DFT-PBEsol run on WCoSi in Pnma finished: a-axis lattice constant = 6.004 Å, lattice constant b = 3.602 Å, cell length c = 6.850 Å, volumetric mass density = 12.14 g/cc, mean NN distance = 2.340 Å, minimum interatomic distance = 2.251 Å
DFT-PBEsol run on GeSi2N4 in P21/m, point defect C_N (site 1 of 4), substituted fraction x = 1/16 finished: a-axis lattice constant = 7.802 Å, lattice constant b = 2.959 Å, cell length c = 7.838 Å, average nearest-neighbor distance at the 3-coordinate dopant site = 1.837 Å, ΔV_atom/V_atom = 1.375 %
PBE+D3(BJ) run on 4H(b)-tantalum(IV) selenide, point defect Bi_Se (site 1 of 2), substituted fraction x = 1/24 finished: a-axis lattice constant = 3.430 Å, cell length c = 24.72 Å, average nearest-neighbor distance at the 3-coordinate dopant site = 2.957 Å, ΔV_atom/V_atom = 0.638 %
DFT-PBEsol run on ordered Cd0.75Zn0.25S0.75Se0.25 in Ima2, point defect Au_Zn, substituted fraction x = 1/4 finished: a-axis lattice constant = 8.123 Å, lattice constant b = 8.151 Å, cell length c = 11.69 Å, average nearest-neighbor distance at the 4-coordinate dopant site = 2.478 Å, ΔV_atom/V_atom = 0.693 %
DFT-PBE run on ordered Sn0.75Ge0.25O2 in I-42m finished: a-axis lattice constant = 5.005 Å, cell length c = 10.84 Å, volumetric mass density = 6.810 g/cc, mean NN distance = 1.955 Å, avg. distance from Sn to its 4 NNs = 2.087 Å
DFT-PBEsol run on TaNb3P4 in Pmm2, Zr substituting for Nb (site 3 of 3), under -1.2% of biaxial strain in the (010) plane ({100} on the underlying tetragonal axes), 1 in 12 finished: a-axis lattice constant = 3.274 Å, lattice constant b = 3.375 Å, cell length c = 11.14 Å, average nearest-neighbor distance at the 6-coordinate dopant site = 2.564 Å, ΔV_atom/V_atom = 0.604 %
DFT (LDA) run on MgSnSTe in R3m finished: a-axis lattice constant = 4.059 Å, cell length c = 20.21 Å
rev-vdW-DF2 run on MoSe2 (molybdenum(IV) selenide) in P21/m finished: a-axis lattice constant = 5.942 Å, lattice constant b = 3.291 Å, cell length c = 12.89 Å, volumetric mass density = 6.707 g/cc, mean NN distance = 2.548 Å, β angle of the conventional unit cell = 94.33 degrees [measured: MoSe2 (2H, P63/mmc): density 6.9 g/cm³]
DFT-PBE run on WSiC2 in P63mc finished: a-axis lattice constant = 3.109 Å, cell length c = 11.27 Å
DFT-PBEsol run on TiTa2Nb2N5 in C2/m, point defect O_N (next to 2 Nb, 3 Ta and 1 Ti), 10% O-doped finished: a-axis lattice constant = 9.737 Å, lattice constant b = 4.350 Å, cell length c = 6.874 Å, average nearest-neighbor distance at the 6-coordinate dopant site = 2.322 Å, ΔV_atom/V_atom = 0.638 %
DFT-PBE run on alpha-cadmium(II) sulfate in Pmn21, point defect Ga_Cd, substituted fraction x = 1/4 finished: a-axis lattice constant = 6.606 Å, lattice constant b = 4.837 Å, cell length c = 4.858 Å, average nearest-neighbor distance at the 6-coordinate dopant site = 2.288 Å, ΔV_atom/V_atom = -0.759 %
DFT-PBEsol run on C (carbon) in Fd-3m finished: a-axis lattice constant = 3.554 Å [measured: a = 3.567 Å (diamond, 298 K, natural specimen, X-ray diffraction)]
DFT-PBE run on AlAs (aluminium arsenide) finished: a-axis lattice constant = 5.736 Å, volumetric mass density = 3.587 g/cc, mean NN distance = 2.484 Å, avg. distance from As to its 4 NNs = 2.484 Å [measured: a = 5.661 Å (powder, Debye-Scherrer X-ray diffraction), density 3.7 g/cm³]
rev-vdW-DF2 run on GeBiSbTe4 in R3m finished: a-axis lattice constant = 4.321 Å, cell length c = 41.35 Å, volumetric mass density = 6.809 g/cc, mean NN distance = 3.023 Å, average spacing between neighboring layers = 13.78 Å
DFT-PBEsol run on NiSi2 (nickel disilicide) in Fm-3m, point defect Pt_Ni, substituted fraction x = 1/8 finished: a-axis lattice constant = 5.442 Å, average nearest-neighbor distance at the 8-coordinate dopant site = 2.446 Å, ΔV_atom/V_atom = 2.875 %
DFT-r2SCAN run on Hf3SiO8 in P-43m finished: a-axis lattice constant = 4.979 Å, volumetric mass density = 9.301 g/cc, mean NN distance = 1.892 Å, avg. distance from Hf to its 4 NNs = 2.048 Å
PBE+D3(BJ) run on Bi3Sb3Se4Te5 in P1 finished: a-axis lattice constant = 4.212 Å, lattice constant b = 10.17 Å, cell length c = 11.17 Å
DFT-PBE run on InGa2AsSb2 in P3m1 finished: a-axis lattice constant = 4.389 Å, cell length c = 10.80 Å, volumetric mass density = 5.277 g/cc, mean NN distance = 2.631 Å, minimum interatomic distance = 2.496 Å
DFT-r2SCAN run on HfTi3O8 in Immm finished: a-axis lattice constant = 6.054 Å, lattice constant b = 6.560 Å, cell length c = 6.609 Å, volumetric mass density = 5.694 g/cc, mean NN distance = 1.965 Å, avg. distance from Hf to its 6 NNs = 2.057 Å
DFT-PBEsol run on ordered Ge0.25Si0.75 in Amm2, point defect Al_Ge, +0.75% biaxial strain in the (11-20) plane, 1/8 doping finished: a-axis lattice constant = 12.88 Å, lattice constant b = 3.855 Å, cell length c = 6.756 Å, average nearest-neighbor distance at the 4-coordinate dopant site = 2.428 Å, ΔV_atom/V_atom = -0.132 %
DFT-PBEsol run on TiTaGe2Si2 in C2 finished: a-axis lattice constant = 4.877 Å, lattice constant b = 8.427 Å, cell length c = 4.984 Å, volumetric mass density = 7.996 g/cc, mean NN distance = 2.576 Å, β angle of the conventional unit cell = 119.3 degrees
DFT-r2SCAN run on Ta5NbN6 in P-62m finished: a-axis lattice constant = 5.211 Å, cell length c = 5.822 Å
DFT-PBE run on Ga2AlAs3 in Imm2 finished: a-axis lattice constant = 4.066 Å, lattice constant b = 12.18 Å, cell length c = 5.736 Å, volumetric mass density = 4.572 g/cc, mean NN distance = 2.483 Å, minimum interatomic distance = 2.480 Å
DFT-r2SCAN run on GeSi15 in Cm finished: a-axis lattice constant = 17.64 Å, lattice constant b = 3.858 Å, cell length c = 12.73 Å